First-principles data

With HSE06, we obtain for IrCu₂ in Immm a bulk modulus of 197 GPa.
Calculations on PtNiGeSi in Pmc2₁ with PBEsol yield a bulk modulus of 172 GPa.
With MACE-MPA-0 (machine-learned potential), we obtain for Nd₃SiN in Pm3̄m a bulk modulus of 88 GPa.
Calculations on ordered Mg₀.₂₅Hg₀.₂₅Zn₀.₅S in I4̄2m with PET-OMat-S+D3(BJ) (machine-learned potential) yield a bulk modulus of 66 GPa.
Calculations on Ti2NbMo3N6 in R3 with PBEsol yield a bulk modulus of 342 GPa.
With PBEsol, we obtain for Pb3CdSTe3 in R3m a bulk modulus of 51 GPa.
Calculations on NbWS₃Se in P3m1 with HSE06+D3(BJ) yield a bulk modulus of 71 GPa.
Calculations on Nb₃RuN₄ in P3̄m1 with PET-MAD-S 1.6 (machine-learned potential) yield a bulk modulus of 275 GPa.
Calculations on FeCo3Cu2 in P2/m with PBEsol yield a bulk modulus of 202 GPa.
Calculations on AuCoO₂ in R3̄m with PET-OMAD-S (machine-learned potential) yield a bulk modulus of 202 GPa.
Calculations on Ag2ScGe in P4/mmm with PBEsol yield a bulk modulus of 100 GPa.
Calculations on BeHg₅Se₄Te₂ in P3m1 with PBEsol yield a bulk modulus of 49 GPa.
Calculations on In4AuCu in I422 with PBEsol yield a bulk modulus of 78 GPa.
With PBEsol, we obtain for InAl₂BSb₄ in P3m1 a bulk modulus of 55 GPa.
Calculations on PtIr in Pmmn with PBEsol yield a bulk modulus of 335 GPa. Experiment gives Ir0.5Pt0.5 (fcc solid solution, Fm-3m) a bulk modulus of 321 GPa (300 K, synchrotron XRD in diamond anvil cell).
With PET-MAD-S 1.6 (machine-learned potential), we obtain for WRu₅Si₄ in P4/mmm a bulk modulus of 239 GPa.
With r2SCAN, we obtain for Mn₂GeSe₄ in I4̄2m (remark: doubtful: it relaxed to a cell whose proportions differ from the given one's by over 8%) a bulk modulus of 31 GPa.
Calculations on CaZn₇O₈ in P3m1 with SevenNet-l3i5 (machine-learned potential) yield a bulk modulus of 119 GPa.
With HSE06, we obtain for Sc₂HfRh₂ in P3̄m1 a bulk modulus of 121 GPa.
With MACE-MPA-0 (machine-learned potential), we obtain for InAgCu₂Sn₈ in I4/mmm a bulk modulus of 50 GPa.
With SevenNet-l3i5 (machine-learned potential), we obtain for TaW2MoCo2 in Fmm2 a bulk modulus of 264 GPa.
With r2SCAN, we obtain for Ti₂Sn₂O₇ in C2/m a bulk modulus of 108 GPa.
With MACE-MPA-0 (machine-learned potential), we obtain for GeAl₂ZrO₆ in P3̄m1 (remark: doubtful: it relaxed to a cell whose proportions differ from the given one's by over 8%) a bulk modulus of 159 GPa.
With PET-MAD-S 1.6 (machine-learned potential), we obtain for TiGe3C4 in P3m1 a bulk modulus of 163 GPa.